Formula & Space group & System & experiment & Theory & Mean atomic volume [Å^3/atom] \\
\hline
Sb2Se3 & Pnma & +3% uniaxial strain along [010] & unstrained Sb2Se3 (Pnma): volume 27.09 Å³/atom (diffraction) & PBE+D3(BJ) & 26.6 \\
Al5Cu & P-3m1, trigonal & -4.5% axial strain in the [0001] direction & - & optB86b-vdW & 15.6 \\
CoFe3 & Cmmm, orthorhombic & +1.5% axial strain in the [010] direction & - & SevenNet-l3i5 (machine-learned potential) & 11.3 \\
GaIn2N4Sc & Pm, monoclinic & - & - & MACE-MPA-0 (machine-learned potential) & 14.6 \\
Ba2RuNbO6 & P4/mmm & +2.4% biaxial strain in the (110) plane & - & DFT (PBE) & 14.0 \\
AsFeI & Pmn21, orthorhombic & - & - & PBEsol+U & 19.0 \\
Ge4S2SeTe & Pmmm, orthorhombic & - & - & DFT (PBEsol) & 21.5 \\
C7GeSi8 & Pm, monoclinic & +1.5% axial strain in the [010] direction & - & PET-OMAD-S (machine-learned potential) & 11.5 \\
Bi3InTe3 & R3m, rhombohedral & +2% biaxial strain parallel to (0001) & - & PBE+D3(BJ) & 32.6 \\
Al3InMg2O8 & R-3m, rhombohedral & - & - & SevenNet-l3i5 (machine-learned potential) & 10.6 \\
titanium orthosilicate & I41md, tetragonal & +0.75% biaxial strain parallel to (100) & - & MACE-MPA-0 (machine-learned potential) & 9.4 \\
manganese monoselenide & P63/mmc, hexagonal & - & MnSe (P63mc): volume 24.70 Å³/atom (diffraction) & DFT (PBEsol) & 17.7 \\
CuAu-ordered InGaSb2 & P-4m2 & -1% biaxial strain in the (001) plane & - & DFT (LDA) & 30.0 \\
Li2MnO7Ta2 & Cmcm, orthorhombic & - & - & PBE+U & 11.6 \\
barium yttrium niobate & P4/mmm, tetragonal & - & Ba2YNbO6 (Fm-3m): volume 14.99 Å³/atom (diffraction) & SevenNet-l3i5 (machine-learned potential) & 15.8 \\
CsO6V2Y & P4/mmm, tetragonal & - & - & DFT (PBE) & 11.9 \\
YGa2 & P6/mmm & - & volume 21.10 Å³/atom (diffraction) & DFT (PBEsol) & 20.4 \\
CCo2S & Pmn21, orthorhombic & - & - & DFT (PBE) & 11.1 \\
BeAl & P-6m2 & - & - & SevenNet-0 (machine-learned potential) & 12.7 \\
Sc2InN3 & P-3m1 & - & - & PW91 & 12.1 \\
S4SiTi & P-4m2, tetragonal & - & - & r2SCAN+rVV10 & 22.1 \\
Mg4O7Zn3 & R3m, rhombohedral & at 4 GPa & - & CHGNet 0.3.0 (machine-learned potential) & 9.6 \\
HgZnSTe & P3m1 & +0.75% biaxial strain in the (0001) plane & - & Stillinger-Weber (force field) & 26.9 \\
Al2As2In2PSb & P1, triclinic & - & - & DFT (PBE) & 27.0 \\